compound & symmetry & case & functional & remark & result & measured \\
\hline
a-In–Ga–Zn–O with cation ratio In:Ga:Zn = 1:3:6 & - & O atom (bonded to 1 Ga and 2 Zn; 2.56 Å from the defect) at an O vacancy holding one H (charge -1; as H on metal; the missing O was bonded to 2 Ga and 1 Zn; nearest metals Ga at 1.7 Å, Zn at 1.9 Å, Ga at 2.5 Å, Zn at 3.2 Å and Ga at 3.3 Å) & HSE06 on r2SCAN geometries & such values missed their lab check; a learned potential made the glass; it may ionize in a larger cell; metals trap two of the electrons, and in HSE06 such forms are almost never as stable as charge +1; the sign means little, as η is near 1 & quadrupole coupling C_Q of ¹⁷O -3.31 MHz & - \\
α-quartz SiO2(0001) with 9.7 F per nm², after replacing 4.2 O per nm² by 2 F each & - & 1.44 nm² cell & r2SCAN+rVV10 & - & number of broken back bonds in the cell 0 & - \\
HCHO* dissociation to HCO* + H* on O/Ru(0001) with 11.8 O atoms/nm² & - & slab cell with a surface area of 1.02 nm² & RPBE//rev-vdW-DF2 & the barrier may be too high, as the path starts above the reactants' lowest state; the reactant is unbound in this method, so this means little & activation barrier from the adsorbed reactant 0.63 eV & - \\
amorphous InGaZnO$_4$ with a low mass density of 4.75 g cm⁻³ & - & O atom (bonded to 2 Ga and 1 Zn; 2.86 Å from the defect) at an O vacancy (charge +2; the missing O was bonded to 2 In and 1 Ga; nearest metals Ga at 2.1 Å, In at 2.3 Å, In at 3.2 Å, In at 3.2 Å and Zn at 4.0 Å) & LAK on r2SCAN geometries & such values missed their lab check; a learned potential made the glass; includes a lasting rearrangement of the glass & quadrupole coupling C_Q of ¹⁷O 4.73 MHz & - \\
uncovered (111) face of rhodium & - & Pt atom (in C8H13Pt; bonded to 7 C) of the adsorbed product of the step Pt(MeCp)Me3 → Pt(MeCp)Me2* + Me*, adsorption density 1.01 nm⁻² & RPBE ΔSCF on r2SCAN+rVV10 geometries & not checked against measurements; the product may have lower forms; a charge-transfer final state, so the main line may lie higher; about the mean of a spin-split line; less sure for a transition metal in a compound & core-level Pt 4f7/2 binding-energy shift (relative to Pt bonded to 8 C in gaseous Pt(MeCp)Me3, after adding the adsorbate-free surface's work function) -2.32 eV & - \\
indium-doped rocksalt ZnO, dopant site fraction 8.33%, compensating cation-vacancy site fraction 4.17% & - & zero stress, one Zn$_{42}$In$_4$O$_{48}$ special quasirandom structure (SQS) & HSE06 on r2SCAN+rVV10 geometries & this method missed its lab check & theoretical band gap (counting any defect levels) 2.6 eV & - \\
cubic Pt & Fm-3m, cubic & (354) surface plane, off-cut from (111), not reconstructed & LDA on rescaled PBEsol geometries & not checked against measurements & surface energy 2.2 J/m² & Pt (Fm-3m): mean surface energy 2.49 J/m² (by extrapolating the liquid's surface tension to 0 K) \\
clean Si(001)-2×1 & - & band of the scissor of GeH2 bonded to C and Si (mixed with the rock of CH3 bonded to Ge; one mode per cell) at the reacting site after the step GeH3CH3(g) → GeH2CH3* + H* (at the two atoms of one dimer (bare Si and bare Si)), 2.4 nm² cell & rev-vdW-DF2 & not checked against measurements; the product may have lower forms & infrared intensity (per cell, field normal to the surface) 0.1 km/mol & - \\
4H-SiC & P6$_3$mc, hexagonal & beryllium-germanium pair ($\mathrm{Be_{Si}}$–$\mathrm{Ge_{Si}}$), 4H polytype, charge -1, spin 1/2, on the hexagonal site of Si and the hexagonal site of Si, about C1 symmetry, nucleus: C with 3 Si at 1.85 to 1.86 Å, with the most spin & r2SCAN on HSE06 geometries & in a test radical the isotropic part was over 25% off the all-electron value & isotropic ¹³C hyperfine coupling a 107 MHz; axial ¹³C hyperfine coupling b (A∥ = a + 2b) 50.0 MHz & - \\
polar orthorhombic (Pca21) HfO$_2$ with In on 6.25% of the cation sites and compensating vacancies on 1.56% of the O sites & - & (001) film with ε$_{xx}$ = ε$_{yy}$ = 0% in the film plane, one Hf$_{30}$In$_2$O$_{63}$ SQS supercell, all polar units switched together via the tetragonal phase & r2SCAN+rVV10 & not checked against measurements & switching barrier 68.4 meV per formula unit; energy of the reversed state relative to the start, with the dopants left in place -1.5 meV per formula unit; spontaneous polarization (half the charge switched along c) 50.1 μC/cm² & - \\
m-HfO$_2$ & - & indium-sulfur pair ($\mathrm{In_{Hf}}$–$\mathrm{S_{O}}$), net charge -1, at the O lattice position having 3 Hf atoms 2.04 to 2.14 Å away & r2SCAN & - & Bader charge of O (one atom 2.3 Å from the defect's centre) -1.29 e; Bader charge of O (one atom 2.4 Å from the defect's centre, the lower in value of 2 sorts there) -1.35 e; Bader charge of O (one atom 2.4 Å from the defect's centre, the higher in value of 2 sorts there) -1.28 e; Bader charge of O (one atom 2.5 Å from the defect's centre) -1.33 e; Bader charge of O (one atom 2.9 Å from the defect's centre) -1.33 e; Bader charge of Hf (one atom 3.0 Å from the defect's centre) 2.58 e & - \\
otherwise hydrogen-covered germanium (001)-(2×1) surface & - & reaction Ge2H6(g) → Ge2H5* + H* (dissociative adsorption; Ge2H5 goes to the Ge atom and H to the Sn atom) at the two atoms of one dimer (bare Ge and bare Sn), in-plane supercell area 2.56 nm² & RPBE//r2SCAN+rVV10 & r2SCAN+rVV10 missed its lab check on barriers & activation barrier (from the adsorbed state) 0.91 eV; transition-state energy (relative to the separated reactants) 1.17 eV; reverse barrier 1.78 eV; overall barrier (largest rise from any state to a later one) 1.17 eV & - \\
interstitial O in amorphous In-Ga-Zn oxide (In:Ga:Zn = 1:1:2) & - & at a site where it rests at charge 0 as a peroxide ion, with O bonded to Zn at 1.97 Å, In at 2.17 Å, and O bonded to Zn at 2.06 Å, Zn at 2.06 Å, Zn at 2.41 Å & HSE06 (relaxed in HSE06) & a learned potential made the glass; not checked against measurements, and a related check on crystals missed; the RPA puts such levels lower in energy; one site in one model & transition level below conduction band (0/-2) 0.82 eV & - \\
hydrogen-covered AlN(0001) & - & reaction N2H4(g) + H* → N2H3* + H2(g) (exchange with a surface group; the molecule's H atom bonds to the surface group's H atom, and the rest of the molecule stays on the surface) at a surface Al atom, H atop 3 of 4 outermost atoms, 1.00 nm² lateral cell & r2SCAN+rVV10 & not checked against measurements; other bonds change too & reverse barrier (from the adsorbed products) 0.61 eV & - \\
a-InGaO (In:Ga = 2:1) & - & O atom (bonded to 1 In and 2 Ga; 3.96 Å from the defect) at interstitial H (charge +1; as a hydroxyl; nearest metals Ga at 2.6 Å, In at 2.7 Å, In at 2.8 Å, In at 2.8 Å and Ga at 3.1 Å) & r2SCAN & not checked against measurements; a learned potential made the glass; without the cell's charged background, about 0.2 eV higher per unit of positive charge; with the core hole its sign may differ & initial-state O 1s binding-energy shift (relative to its element's mean in the defect-free film) -0.07 eV; initial-state O 1s binding-energy shift (relative to the same atom without the defect) 0.06 eV & - \\
a-GaZnO (Ga:Zn = 1:1) & - & O atom (neighbours Ga at 1.83 Å (which has 4 O), Zn at 1.91 Å (4 O), Zn at 1.94 Å (3 O); 3.03 Å from the defect) at an O vacancy (charge 0; the missing O was bonded to 1 Ga and 2 Zn; nearest metals Ga at 1.5 Å, Zn at 1.6 Å, Zn at 1.8 Å, Zn at 2.9 Å and Zn at 3.8 Å) & r2SCAN & not checked against measurements; a learned potential made the glass; with the core hole its sign may differ & initial-state O 1s binding-energy shift (relative to its element's mean in the defect-free film) -0.75 eV; initial-state O 1s binding-energy shift (relative to the same atom without the defect) 0.20 eV & - \\
gaseous LaCl3(thf) & - & name: trichloro(tetrahydrofuran)lanthanum & G0W0@ωB97X-D3(BJ)//ωB97X-D3(BJ) & not checked against measurements & binding energy of occupied level 1 (counted from the highest, with levels of like energy grouped) 10.8 eV; binding energy of occupied level 2 (counted from the highest, with levels of like energy grouped) 11.1 eV; binding energy of occupied level 3 (counted from the highest, with levels of like energy grouped) 11.5 eV; binding energy of occupied level 4 (counted from the highest, with levels of like energy grouped) 11.7 eV; binding energy of occupied level 5 (counted from the highest, with levels of like energy grouped) 12.1 eV; binding energy of occupied level 6 (counted from the highest, with levels of like energy grouped) 13.4 eV & - \\
the reaction Co(CH2CHCH2)(CO)3(g) + 2 SiH3CH3(g) → CoSi2(s) + 5/2 C2H4(g) + 3 CO(g) + 7/2 H2(g) & - & - & optB88-vdW//rev-vdW-DF2 & this method missed its lab check, putting depositions too far uphill & electronic reaction energy 3.00 eV; reaction free energy with each gas at 1 bar (200 °C) -1.04 eV; reaction free energy with each gas at 1 bar (300 °C) -1.79 eV; reaction free energy with each gas at 1 bar (400 °C) -2.53 eV & - \\
Al$_2$SiO$_5$ in the amorphous state & - & reaction Al-O + HCl → Al-Cl + H-O of one molecule with one Al-O bond, local geometry of one site picked for low-energy transition and final states: 1.7 Å bond from the attacked Al (4 O ligands) to the leaving O (bound to 2 Al, 126° apart) & PBE0-D3(BJ) on r2SCAN+rVV10 geometries & a learned potential made the glass & theoretical gap of the cell at Γ (before the molecule comes) 6.47 eV & - \\
cubic ordered Ga$_{0.25}$Al$_{0.75}$P & P-43m, cubic & bismuth atom occupying a gallium lattice site, ordered alloy & HSE06 & - & distance from the Bi atom to its nearest neighbour, P (charge +2) 2.56 Å; displacement of the Bi atom from the lattice site (charge +2) 0.00 Å; distance from the Bi atom to its nearest neighbour, P (charge +1) 2.64 Å; displacement of the Bi atom from the lattice site (charge +1) 0.00 Å & - \\
halite-structured Al$_{0.75}$Sc$_{0.25}$N with a cation-site Ca occupancy of 2.08% and an anion-site O occupancy of 2.08% & - & zero stress, one Al$_{35}$Sc$_{12}$CaN$_{47}$O special quasirandom structure (SQS) & r2SCAN+rVV10 & - & effective coordination number of N 5.8; mean bond length of N 2.080 Å; effective coordination number of O 5.1; mean bond length of O 2.119 Å & - \\
cubic NbC & Fm-3m, cubic & migration of the fluorine interstitial, at the highest saddle point of the 3D migration path, F with 1 C and 3 Nb neighbors and host C off-site, while at the energy minimum F displaces one C and sits on its site & r2SCAN & rough, from a coarse k-mesh & relaxation volume 13.6 Å³ & - \\
a shorted capacitor of polar (Pca21) Hf0.5Zr0.5O2 (001) between RhAl(110) electrodes & - & 8 cation planes thick, ordered alloy, CsCl-type RhAl strained to fit the film, abrupt single-domain model, polarization counted from cubic fluorite & TASK on r2SCAN+rVV10 geometries & the same calculation in r2SCAN+rVV10 missed its lab check; includes any change in the interface's bonding & change in the electron barrier on polarization switching (pointing away from the electrode minus toward it) -0.72 eV & - \\
cubic Nb & Im-3m, cubic & migration of the $\mathrm{Ta_{Nb}}$–$\mathrm{Va_{Nb}}$ pair, path: the lowest for long-range travel & r2SCAN & an unconfirmed saddle; the same calculation in PBEsol missed its lab check & lowest principal value of the saddle's elastic dipole less the ground state's orientation average (positive if it expands the crystal) -7.6 eV; middle principal value of the saddle's elastic dipole less the ground state's orientation average (positive if it expands the crystal) 2.9 eV; highest principal value of the saddle's elastic dipole less the ground state's orientation average (positive if it expands the crystal) 2.9 eV & - \\